Q: What does DFT-HSE06 give for KSmS2 (R-3m, no. 166)?
A: The volume is 27.1 Å³ per atom.
Experimentally, it has a volume of 26.78 Å³/atom (293 K, diffraction).

Q: What does r2SCAN+U give for LaAgTiO4 (P4/nmm, no. 129)?
A: The volume is 13.4 Å³ per atom.
Experiment gives it a volume of 13.31 Å³/atom (diffraction).

Q: What does HSEsol give for Ag2BeSiTe4 (I-4)?
A: The volume is 27.1 Å³ per atom.

Task: estimate the DFT-r2SCAN result for Ti3Re2Pd (P4/mmm, no. 123).
Answer: volume 15.2 Å³ per atom

Q: What does DFT-PBEsol give for Zr6FeBi2 (P-62m, no. 189)?
A: The volume is 21.4 Å³ per atom.

Task: estimate the DFT-r2SCAN result for Mg4Nb2O9 (P-3c1, no. 165).
Answer: volume 10.7 Å³ per atom
In the lab, Mg4Nb2O9 (P-3c1) shows a volume of 10.79 Å³/atom (diffraction).

Q: What does DFT-r2SCAN give for zinc-blende GeSi?
A: The volume is 21.3 Å³ per atom.

Task: estimate the DFT-r2SCAN result for Ag2ZnSiS4 (I-4, no. 82).
Answer: volume 20.8 Å³ per atom

Q: What does DFT-r2SCAN give for Li2HfO3 (C2/c, no. 15)?
A: The volume is 9.9 Å³ per atom.

Task: estimate the DFT-r2SCAN result for Ca5VO6 (C2/m, no. 12).
Answer: volume 13.0 Å³ per atom

Q: What does r2SCAN+rVV10 give for In11S16 (P-4m2)?
A: The volume is 23.5 Å³ per atom.

Q: What does optB86b-vdW give for NbMoSe4 (Cm, no. 8)?
A: The volume is 20.9 Å³ per atom.

Q: What does DFT-r2SCAN give for HfTi2N2 (R-3m, no. 166)?
A: The volume is 12.1 Å³ per atom.

Q: What does r2SCAN+rVV10 give for Sc2OsZn (Fm-3m, no. 225)?
A: The volume is 17.0 Å³ per atom.

Task: estimate the DFT-HSE06 result for AgZnGaTe3 (C2221).
Answer: volume 30.2 Å³ per atom

Task: estimate the DFT-r2SCAN result for SrP3 (C2/m).
Answer: volume 22.4 Å³ per atom